| Formula | Space group | Functional | Remark | Result | experimental value |
|---|---|---|---|---|---|
| rhombohedral Al₂PAs | R3m | revPBE+D3(BJ) | - | second-order elastic constant C13 43.51 GPa; second-order elastic constant C33 166.5 GPa; second-order elastic constant C44 40.50 GPa; νH 0.269; calculated Vickers hardness (empirical relation) 6.975 GPa; isotropic aggregate VP 6.780 km/s | - |
| trigonal In₂PAs | P3m1 | PBEsol | doubtful | second-order elastic constant C13 30.86 GPa; second-order elastic constant C33 104.2 GPa; second-order elastic constant C44 23.77 GPa | - |
| TiHfCN | P4/mmm | PBEsol | - | second-order elastic constant C13 109.3 GPa; second-order elastic constant C33 662.9 GPa; second-order elastic constant C44 187.0 GPa; νH 0.200; isotropic aggregate VP 7.483 km/s; S-wave velocity of the polycrystalline material 4.585 km/s | TiHfCN (alloy, Fm-3m): Poisson's ratio = 0.21 (sound velocity) |
| gamma-TiAl | P4/mmm | r2SCAN | - | second-order elastic constant C13 87.10 GPa; second-order elastic constant C33 185.8 GPa; second-order elastic constant C44 124.4 GPa; νH 0.234; isotropic aggregate VP 7.643 km/s; S-wave velocity of the polycrystalline material 4.503 km/s | TiAl (γ, P4/mmm): Poisson's ratio = 0.238 |
| trigonal SnSi₅C₆ | P3m1 | PBEsol | - | second-order elastic constant C13 62.43 GPa; second-order elastic constant C33 498.7 GPa; second-order elastic constant C44 130.7 GPa | - |
| MgHgS2 | R3m | PBE+D3 | - | second-order elastic constant C13 43.63 GPa; second-order elastic constant C33 85.99 GPa; second-order elastic constant C44 13.19 GPa | - |
| trigonal ZnMgPI | P3m1 | PBEsol | - | second-order elastic constant C13 10.90 GPa; second-order elastic constant C33 42.22 GPa; second-order elastic constant C44 6.48 GPa; νH 0.337; isotropic aggregate VP 3.519 km/s; S-wave velocity of the polycrystalline material 1.744 km/s | - |
| rhombohedral CdPbSSe | R3m | PBEsol | - | second-order elastic constant C13 52.03 GPa; second-order elastic constant C33 92.66 GPa; second-order elastic constant C44 30.88 GPa; νH 0.328; isotropic aggregate VP 3.674 km/s; S-wave velocity of the polycrystalline material 1.857 km/s | - |
| trigonal GeSc₄Te₇ | P-3m1 | r2SCAN+rVV10 | - | second-order elastic constant C13 14.46 GPa; second-order elastic constant C33 45.02 GPa; second-order elastic constant C44 14.34 GPa; νH 0.236 | - |
| hexagonal vanadium diboride | - | PBEsol | - | second-order elastic constant C13 134.0 GPa; second-order elastic constant C33 515.3 GPa; second-order elastic constant C44 238.8 GPa; νH 0.170; isotropic aggregate VP 11.04 km/s; S-wave velocity of the polycrystalline material 6.966 km/s | - |
| tetragonal Tl₂IBr | P4/mmm | PBEsol | - | second-order elastic constant C13 5.17 GPa; second-order elastic constant C33 47.45 GPa; second-order elastic constant C44 2.78 GPa | - |
| PbSrF4 | R-3m | optB88-vdW | - | second-order elastic constant C13 62.91 GPa; second-order elastic constant C33 116.2 GPa; second-order elastic constant C44 24.91 GPa; νH 0.355; isotropic aggregate VP 4.287 km/s; S-wave velocity of the polycrystalline material 2.030 km/s | - |